DFT (r2SCAN) run on Cr2Rh (Fd-3m) finished: lowest optical phonon at the zone centre (negative if imaginary) = 109.1 cm⁻¹
mBJ run on ordered Ga0.75Al0.25N (P3m1), (0001) plane strained biaxially by -2.4% finished: calculated band gap = 3.5 eV [measured: Ga0.75Al0.25N (alloy): optical gap 4.2 eV (film, nanostructure, 10 K, approximate absorption edge, waveguide layer in GaN quantum dot heterostructure, photoluminescence excitation)]
PET-MAD-S 1.6+D3(BJ) (machine-learned potential) run on magnesium sulphide (P4_2/mnm), (110) plane strained biaxially by +2% finished: volume = 24 Å³ per atom [measured: unstrained MgS (Fm-3m): volume 17.61 Å³/atom (diffraction)]
r2SCAN+SOC run on Cu2HgPbS4 (I-42m), 4 GPa finished: volume = 21 Å³ per atom
hybrid DFT (HSE06) run on YNbP2 (R-3m) (remark: without LO-TO splitting) finished: top optical phonon = 366 cm⁻¹
hybrid DFT (HSE06) run on ordered InZr0.5Ti0.5 (P4mm) finished: calculated band gap = 0.0 eV
r2SCAN+D3(BJ) run on Sn6SiGe5 (Cm) finished: energy of formation = 0.0 eV per atom
DFT-PBEsol run on RbPCl6 (C2/m) finished: hole mass (harmonic mean over directions) = 1.454 m_e, shear modulus (Hill average) = 3.08 GPa, Young's modulus (Hill average) = 8.20 GPa, Poisson's ratio (Hill average) = 0.330, longitudinal speed of sound in a polycrystal = 2.244 km/s
DFT (r2SCAN) run on AlBP2 (P3m1), +1% uniaxial strain along [1-100] finished: lattice constant a = 3.533 Å, lattice constant c = 5.981 Å, density = 2.578 g/cm³, mean distance to the nearest neighbour = 2.089 Å, shortest distance from Al to its first shell of neighbours = 2.263 Å, longest distance from Al to its first shell of neighbours = 2.374 Å
optB86b-vdW run on K2CaIBr3 (Cm) (remark: doubtful: it includes the strain energy of another functional's geometry) finished: energy of formation = -2.1 eV per atom
r2SCAN+rVV10+SOC run on trigonal barium disilicide (P-3m1), (10-10) plane strained biaxially by +1.5% finished: density of states within about 0.2 eV of the Fermi level = 0.278 states/eV per atom, mean Fermi velocity = 5.632 10⁵ m/s, energy relative to the unstrained cell = 3.057 meV/atom, mean in-plane stress, positive in tension = 1.420 GPa
PBEsol+DMFT run on Ba2LaRuO6 (P-1), under biaxial strain of +1% in the (100) plane, other dimensions fixed (remark: not the ground state) finished: largest lasting moment of a d shell in the paramagnet = 2.397 μB, largest instantaneous moment of a d shell = 2.709 μB
MACE-MPA-0 (machine-learned potential) run on InGa4P2As3 (R3m), (0001) plane strained biaxially by -2.4% finished: energy relative to the unstrained cell = 12.88 meV/atom, mean in-plane stress, positive in tension = -3.757 GPa
PET-OMat-S+D3(BJ) (machine-learned potential) run on silicon disulfide (Pna2_1) finished: mean lattice thermal conductivity at 300 K = 6.539 W/(m K), mean lattice thermal conductivity at 300 K with a single isotope of each element = 6.606 W/(m K)
DFT-PBEsol run on Mg3Zn3SiO8 (C2/m) finished: static permittivity = 12
PET-OMAD-S (machine-learned potential) run on ScTiRh (P4/nmm) finished: volume = 17 Å³ per atom
M06 run on ordered Ga0.4Al0.6P (I-4m2) finished: calculated smallest direct gap = 3.086 eV
r2SCAN+SOC run on Pb4SSeTe2 (Pmm2) finished: calculated band gap = 0.2 eV
MS1 run on ordered Sn0.5Ge0.5As (I-42d) finished: energy of formation = 0.2 eV per atom
DFT-PBEsol run on Cu2Ga2GeO6 (C2/m), at 9 GPa finished: calculated band gap = 1.1 eV
PBEsol+DMFT run on TiPt2S3Se3 (Cm), (001) plane strained biaxially by -1.5% finished: largest lasting moment of a d shell in the paramagnet = 0.039 μB, largest instantaneous moment of a d shell = 1.478 μB
MACE-MPA-0 (machine-learned potential) run on Mn8B3C (P422) finished: shear modulus (Hill average) = 159.1 GPa, Young's modulus (Hill average) = 388.9 GPa, elastic constant C11 = 463.3 GPa, elastic constant C12 = 112.5 GPa, elastic constant C13 = 139.8 GPa, elastic constant C33 = 391.6 GPa
BEEF-vdW run on HfPd2Cu (P4/mmm) finished: density of states within about 0.2 eV of the Fermi level = 0.930 states/eV per atom, mean Fermi velocity = 2.595 10⁵ m/s
hybrid DFT (HSE06) run on W2VC2Si (Amm2) finished: density of states within about 0.2 eV of the Fermi level = 0.362 states/eV per atom